[PBEsol] FeCuAl (P4/nmm), spins parallel: average volume per atom = 11.9 Å^3/atom
[r2SCAN] Sc2C (P-3m1), at 4 GPa: average volume per atom = 17.3 Å^3/atom
[HSE06] tetragonal HfRuIn5 (P4/mmm): average volume per atom = 21.5 Å^3/atom
[HSE06] MgTe (F-43m), -3% uniaxial strain along [111]: average volume per atom = 33.2 Å^3/atom [lab value: unstrained MgTe (P63mc): volume 33.00 Å³/atom (diffraction)]
[PBEsol] BaPbNCl (Pmm2), at 3 GPa: average volume per atom = 24.5 Å^3/atom
[MACE-MPA-0 (machine-learned potential)] tetragonal TiNbCu8 (P4/m): average volume per atom = 13.1 Å^3/atom
[SevenNet-0 (machine-learned potential)] calcite-type ferric borate, under uniaxial strain of -1% in the [0001] direction: average volume per atom = 9.3 Å^3/atom [lab value: unstrained FeBO3 (R-3c): volume 8.95 Å³/atom (diffraction)]
[r2SCAN] cubic SrAu4Sn (F-43m): average volume per atom = 21.5 Å^3/atom
[PBEsol] rhombohedral CsGdS2 (R-3m): average volume per atom = 28.6 Å^3/atom [lab value: volume 29.41 Å³/atom (293 K, diffraction)]
[PBEsol] orthorhombic manganese monoboride (Cmcm), +3% (001) biaxial strain: average volume per atom = 8.4 Å^3/atom [lab value: unstrained MnB (Pnma): volume 8.58 Å³/atom (diffraction)]
[rSCAN] orthorhombic BeZn3TeS3 (Imm2), Cm chemical order, 42% hetero-pairs: average volume per atom = 20.2 Å^3/atom
[SCAN+rVV10] wurtzite indium(III) arsenide: average volume per atom = 28.0 Å^3/atom [lab value: InAs (F-43m): volume 27.79 Å³/atom (diffraction)]